First-principles data

Crystal	Space group	Case	lab value	Method	Result
AlH3	R-3c	at p = 20 GPa	AlH3 (Pnnm) at ambient pressure: volume 9.52 Å³/atom (293 K, diffraction)	DFT-PBEsol	mean atomic volume 6.1 Å3/atom
GeI3	R-3	-1.5% equibiaxial strain in (10-10)	-	GW (G0W0 from r2SCAN)	calculated band gap Eg 3.82 eV
Ti4Ir2Co	R-3m	-	-	PBEsol+DMFT	maximum long-time d-shell magnetic moment in the paramagnetic phase 0.498 μ_B; max. d-shell μ_inst 1.610 μ_B; QP mass enhancement 1.419
CdSnZnSe3	P3m1	-	-	DFT-PBEsol	mean atomic volume 22.2 Å3/atom